Calculated properties

Li$_5$Te$_2$I (space group P3m1) was studied in HSEsol, where its calculated E$_{gap}$ equals 3.2 eV. Within hybrid DFT (HSE06), HgBF4 (space group C2) is found to have a calculated E$_{gap}$ of 4.0 eV. Within r2SCAN+rVV10, MgSe$_2$I (space group P2) is found to have a calculated E$_{gap}$ of 1.2 eV. ordered Cs$_{0.5}$Li$_{0.5}$MnSb (space group I4mm) was studied in hybrid DFT (HSE06), where its calculated E$_{gap}$ equals 1.2 eV. Within r2SCAN+rVV10, palladium indium telluride (Pd$_2$InTe$_4$) (space group C2/m) is found to have a calculated E$_{gap}$ of 0.0 eV. Li3AlP2 (space group I-42d) (no spin) was studied in DFT (PBE), where its calculated E$_{gap}$ equals 1.5 eV. As measured, Li3AlP2 (orthorhombic, Cmce) has a band gap of 2.75 eV (approximate value). Within r2SCAN+rVV10, MnFeO$_3$(OH) (space group Pm) is found to have a calculated E$_{gap}$ of 0.2 eV. Within DFT (PBE), magnesium indium chloride (MgIn$_2$Cl$_4$) (space group I-42d) is found to have a calculated E$_{gap}$ of 2.1 eV. Within DFT (r2SCAN), yttrium aluminum silicide (YAl$_2$Si$_2$) (space group P4/mmm) is found to have a calculated E$_{gap}$ of 0.0 eV. In experiments on YAl2Si2 (CaAl2Si2 type, P-3m1), the band gap is 0 eV (a metal, no gap). copper gold sulfide (CuAuS$_4$) (space group P2$_1$/m) was studied in hybrid DFT (HSE06), where its calculated E$_{gap}$ equals 0.7 eV. Within DFT (r2SCAN), lanthanum gadolinium iodide (LaGdI$_6$) (space group R3) is found to have a calculated E$_{gap}$ of 2.6 eV. MgZn3Te4 (space group I-42m) was studied in hybrid DFT (HSE06), where its calculated E$_{gap}$ equals 2.5 eV. In experiments on MgZn3Te4 (alloy, F-43m), the band gap is 2.4 eV (UV-vis-NIR transmittance). ordered Ga$_{0.5}$Al$_{0.5}$F$_2$ (space group P4/mbm) was studied in r2SCAN+rVV10, where its calculated E$_{gap}$ equals 4.1 eV. Within hybrid DFT (HSE06), ScPS4 (space group P-1) is found to have a calculated E$_{gap}$ of 2.7 eV. chromium molybdenum sulfide (CrMo$_2$S$_4$) (space group C2/m) was studied in hybrid DFT (HSE06), where its calculated E$_{gap}$ equals 0.0 eV. Within DFT (r2SCAN), lithium copper chromium oxide (Li$_2$CuCr$_2$O$_8$) (space group P-1) is found to have a calculated E$_{gap}$ of 1.2 eV. Within hybrid DFT (HSE06), lanthanum magnesium zirconium oxide (La$_2$MgZrO$_6$) (space group R-3) is found to have a calculated E$_{gap}$ of 6.0 eV. potassium aluminum sulfide (KAlS$_2$) (space group I-42d) was studied in r2SCAN+rVV10, where its calculated E$_{gap}$ equals 4.4 eV. Na$_2$Mn(SO$_4$)F$_2$ (space group P-1) was studied in DFT (r2SCAN), where its calculated E$_{gap}$ equals 3.7 eV. Within r2SCAN+rVV10, UOTe (space group P4/nmm) is found to have a calculated E$_{gap}$ of 0.0 eV. In experiments on it, the band gap is 0 eV (a metal, no gap). ZnCN$_2$ (space group P6$_3$/mmc) was studied in DFT (r2SCAN), where its calculated E$_{gap}$ equals 2.3 eV. Measurements on ZnCN2 (I-42d) find a band gap of 4.32 eV (indirect gap). Li$_3$SbO$_4$ (space group C2/m) was studied in hybrid DFT (HSE06), where its calculated E$_{gap}$ equals 4.5 eV. Sr2BN2I (space group P-6m2) was studied in hybrid DFT (HSE06), where its calculated E$_{gap}$ equals 3.6 eV. Tl4TeO5 (space group P1) was studied in hybrid DFT (HSE06), where its calculated E$_{gap}$ equals 1.9 eV. Within hybrid DFT (HSE06), Sb$_2$Te$_2$S (space group Pm) is found to have a calculated E$_{gap}$ of 1.0 eV. Within hybrid DFT (HSE06), magnesium tin phosphide (MgSnP$_2$) (space group I-42d) is found to have a calculated E$_{gap}$ of 2.1 eV. rubidium neodymium scandium selenide (Rb$_2$NdScSe$_4$) (space group R3m) was studied in hybrid DFT (HSE06) (remark: 4f levels left out), where its calculated E$_{gap}$ equals 2.3 eV. BaSO$_4$ (space group Fm-3m) was studied in hybrid DFT (HSE06), where its calculated E$_{gap}$ equals 5.0 eV. zirconium vanadium fluoride (ZrVF$_6$) (space group Fm-3m) was studied in r2SCAN+U, where its calculated E$_{gap}$ equals 2.4 eV. Ra2BaTeO6 (space group C2/m) was studied in DFT (r2SCAN), where its calculated E$_{gap}$ equals 4.0 eV. SrCa2(O2)3 (space group P-62m) was studied in hybrid DFT (HSE06), where its calculated E$_{gap}$ equals 5.0 eV. Within DFT (PBE), ordered Mg$_{0.5}$Zn$_{0.5}$O (space group Pna2$_1$) is found to have a calculated E$_{gap}$ of 2.1 eV. In experiments on Mg0.5Zn0.5O (alloy), the band gap is 4.5 eV (film).